Computed values

Calculations on SnHfF6 (space group Fm-3m) with TASK yield a hole mass (harmonic mean over directions) of 0.768 m_e.

With MACE-MPA-0 (machine-learned potential), we obtain for Pb5SnS5Te (space group P3m1) a formation energy of -0.45 eV/atom.

Calculations on ordered Rb0.5Li0.5Cl (space group Cmcm) with r2SCAN meta-GGA yield a lattice constant a of 4.125 Å, a lattice constant b of 14.45 Å, a lattice constant c of 7.187 Å, a density of 2.532 g/cm³ and a mean distance to the nearest neighbour of 2.601 Å.

With DFT-LDA, we obtain for cubic diamond (C) (strained +2.25% in shear between [001] and [110]) a static dielectric constant of 5.8. Experiment gives unstrained C (Fd-3m) a static permittivity of 5.7 (roughly).